[MACE-MPA-0 (machine-learned potential)] K₃Nb₂BiO₉ (space group P3̄m1): elastic stiffness constant C44 = 104.2 GPa, ν_VRH = 0.226, longitudinal wave velocity of the polycrystalline aggregate = 6.944 km s⁻¹, transverse sound velocity vt of the polycrystalline aggregate = 4.130 km s⁻¹, Debye temperature ΘD from the average sound velocity = 564.2 K
[PET-OMAD-S (machine-learned potential)] Y₂HfN₃ (space group P3̄m1): elastic stiffness constant C44 = 150.4 GPa, ν_VRH = 0.218, longitudinal wave velocity of the polycrystalline aggregate = 6.729 km s⁻¹, transverse sound velocity vt of the polycrystalline aggregate = 4.039 km s⁻¹, Debye temperature ΘD from the average sound velocity = 563.9 K
[DFT (PBEsol)] K₄Na₂PBi (space group P6̄m2): elastic stiffness constant C44 = 8.35 GPa, ν_VRH = 0.255, longitudinal wave velocity of the polycrystalline aggregate = 3.237 km s⁻¹, transverse sound velocity vt of the polycrystalline aggregate = 1.856 km s⁻¹, Debye temperature ΘD from the average sound velocity = 189.1 K
[SevenNet-0 (machine-learned potential)] RuMo5Al2 (space group P-4m2): elastic stiffness constant C44 = 56.74 GPa, ν_VRH = 0.357, longitudinal wave velocity of the polycrystalline aggregate = 6.297 km s⁻¹, transverse sound velocity vt of the polycrystalline aggregate = 2.966 km s⁻¹, Debye temperature ΘD from the average sound velocity = 400.5 K
[hybrid DFT (HSE06)] BaMgCu₂P₂ (space group P3̄m1): elastic stiffness constant C44 = 38.96 GPa, ν_VRH = 0.270, longitudinal wave velocity of the polycrystalline aggregate = 5.002 km s⁻¹, transverse sound velocity vt of the polycrystalline aggregate = 2.807 km s⁻¹, Debye temperature ΘD from the average sound velocity = 349.6 K
[PET-OMat-S (machine-learned potential)] KSbTe2 (space group R-3m): elastic stiffness constant C44 = 16.49 GPa, ν_VRH = 0.259, longitudinal wave velocity of the polycrystalline aggregate = 3.114 km s⁻¹, transverse sound velocity vt of the polycrystalline aggregate = 1.776 km s⁻¹, Debye temperature ΘD from the average sound velocity = 176.9 K
[DFT (PBEsol)] CsLaTe2 (space group R3m): elastic stiffness constant C44 = 14.44 GPa, ν_VRH = 0.283, longitudinal wave velocity of the polycrystalline aggregate = 2.896 km s⁻¹, transverse sound velocity vt of the polycrystalline aggregate = 1.592 km s⁻¹, Debye temperature ΘD from the average sound velocity = 152.3 K
[MACE-MPA-0 (machine-learned potential)] BaPb₃O₄ (space group I4mm) (remark: doubtful: the cell is unstable against strain in DFT): elastic stiffness constant C44 = 5.88 GPa, ν_VRH = 0.370, longitudinal wave velocity of the polycrystalline aggregate = 2.356 km s⁻¹, transverse sound velocity vt of the polycrystalline aggregate = 1.069 km s⁻¹, Debye temperature ΘD from the average sound velocity = 125.2 K
[PET-OMat-S (machine-learned potential)] Cu₂Co₂PtNi (space group P4/mmm): elastic stiffness constant C44 = 121.6 GPa, ν_VRH = 0.302, longitudinal wave velocity of the polycrystalline aggregate = 5.019 km s⁻¹, transverse sound velocity vt of the polycrystalline aggregate = 2.673 km s⁻¹, Debye temperature ΘD from the average sound velocity = 387.6 K
[MACE-MPA-0 (machine-learned potential)] CaPt3B (space group P-6m2): elastic stiffness constant C44 = 21.88 GPa, ν_VRH = 0.355
[MACE-MPA-0 (machine-learned potential)] Hf₂W₃Mn (space group R3̄m): elastic stiffness constant C44 = 79.74 GPa, ν_VRH = 0.325, longitudinal wave velocity of the polycrystalline aggregate = 4.819 km s⁻¹, transverse sound velocity vt of the polycrystalline aggregate = 2.452 km s⁻¹, Debye temperature ΘD from the average sound velocity = 315.2 K
[DFT (r2SCAN)] silver gallium ditelluride (space group I4̄2d): elastic stiffness constant C44 = 24.82 GPa, highest Gamma-point phonon wavenumber of the calculated cell = 201.1 cm-1, ν_VRH = 0.327, longitudinal wave velocity of the polycrystalline aggregate = 3.472 km s⁻¹, transverse sound velocity vt of the polycrystalline aggregate = 1.760 km s⁻¹, Debye temperature ΘD from the average sound velocity = 187.6 K [experimental value: longitudinal speed of sound = 2.99 km/s, Debye temperature = 212 K (chalcopyrite)]